Calculated properties

compound & symmetry & case & experimental value & method & remark & result \\
\hline
CoPdNi & #156 & (11-20)-oriented surface, film thickness 3.9 Å & - & PBEsol & - & calculated Eg 0.0 eV \\
rhombohedral CrBr3 & - & - & volume 25.74 Å³/atom (diffraction) & rev-vdW-DF2 & - & volume 26 Å3/atom \\
PtPdTe4 & P21/c & neutral Pd vacancy, 24-atom cell, from the pure elements & - & PET-MAD-S 1.6 (machine-learned potential) & - & E_f 0.5 eV \\
LiCuO & #12 & neutral Cu vacancy defect (Vac_Cu) (5-fold site), 24-atom host supercell & - & PBE+U+D3(BJ) & - & total spin magnetic moment of the cell 1 μ_B; largest local spin magnetic moment μ_spin 0.221 μ_B \\
Li2IrReO6 & #148 & neutral Re vacancy defect (Vac_Re), 40-atom simulation cell, with respect to the elemental phases & - & PBEsol & doubtful: it includes the strain energy of another functional's geometry & E_f 7.3 eV \\
MoN & #139 & (110)-oriented surface, film thickness 6.0 Å & - & PBE & - & mean distance to the closest neighbouring atom 2.019 Å; slab thickness between the outermost nuclei 4.184 Å; minimum nearest-neighbour distance 1.986 Å \\
half-Heusler MgCuBi & F-43m & (110) surface, 9.0 Å film & - & PET-MAD-S 1.6 (machine-learned potential) & - & γ_surf 0.7 J/m^2 \\
KCoMnAs2 & #119 & - & - & PET-OMat-S (machine-learned potential) & - & ΔEf -0.4 eV atom⁻¹ \\
MnP-type NiSi & - & (100)-oriented surface, film thickness 7.7 Å & bulk NiSi (Pnma): band gap 0 eV (a metal, no gap) & PBE+D2 & - & calculated Eg 0.0 eV \\
In2Al2PAs3 & #8 & (010)-oriented surface, film thickness 10.2 Å & - & PET-MAD-S 1.6 (machine-learned potential) & - & γ_surf 0.7 J/m^2 \\
AlGaP2 & #115 & C-for-P substitution (C_P), substitution level 1/16 & - & PBE & - & length of lattice vector a 3.852 Å; length of lattice vector c 5.445 Å; mean dopant-site bond length (CN = 4) 2.021 Å; volumetric strain based on volume per atom -3.201 % \\
Hf2ZrTiO8 & #111 & Ta-for-Zr substitution (Ta_Zr), substitution level 1/4 & - & PBEsol & - & calculated largest Eg near the Fermi energy 3.267 eV; calculated energy of the lowest unoccupied state relative to the highest occupied state 0.049 eV \\
Si3CGe2 & #156 & (11-20)-oriented surface, film thickness 3.6 Å & - & LDA & - & EA 4.5 eV \\
Hf3ZrO8 & #121 & neutral Hf vacancy defect (Vac_Hf) (site 1 of 2), 24-atom simulation cell, with respect to the elemental phases & - & MACE-MPA-0 (machine-learned potential) & - & E_f 15.9 eV \\
NbBiCl & #156 & freestanding sheet, 1-layer slab & - & PBE+D3(BJ) & - & workfunction 3.7 eV \\
ScNbSi & #69 & - & - & r2SCAN & - & density of states within about 0.4 eV of the Fermi energy 0.538 states/eV per atom \\
Li2HOI & #62 & (001)-oriented surface, film thickness 13.0 Å & - & MACE-MPA-0 (machine-learned potential) & - & γ_surf 0.2 J/m^2 \\
VS2 & R-3m & - & - & r2SCAN & doubtful: it includes the strain energy of another functional's geometry & ΔEf -1.0 eV atom⁻¹ \\
Sr2CaMgF8 & #139 & - & - & PBE & - & volume 14 Å3/atom \\
orthorhombic ZnGeN2 & - & (100)-oriented surface, film thickness 11.0 Å & - & HSE06@PBE & - & IP 6.5 eV \\
PbF2 & P41212 & (001) surface, 8.0 Å film & - & optB86b-vdW & - & IP 6.6 eV \\
C54-TiSi2 & - & (001)-oriented surface, film thickness 8.5 Å & - & PBEsol & - & γ_surf 2.2 J/m^2 \\
TaNbC2 & #166 & (11-20)-oriented surface, film thickness 9.5 Å & - & optB86b-vdW & doubtful: it includes the strain energy of another functional's geometry & γ_surf 3.5 J/m^2 \\
Sn2SeTe & #11 & freestanding sheet, 1-layer slab & - & LDA & - & EA 3.6 eV \\